{"formula": "Bi2Se3", "sg": "No. 11", "xc": "PBEsol", "mean atomic volume [Å3/atom]": 30.4, "experiment": "Bi2Se3 (R-3m): volume 28.38 Å³/atom (diffraction)"}
{"formula": "Ru3V", "sg": "No. 63", "xc": "r²SCAN", "mean atomic volume [Å3/atom]": 13.4}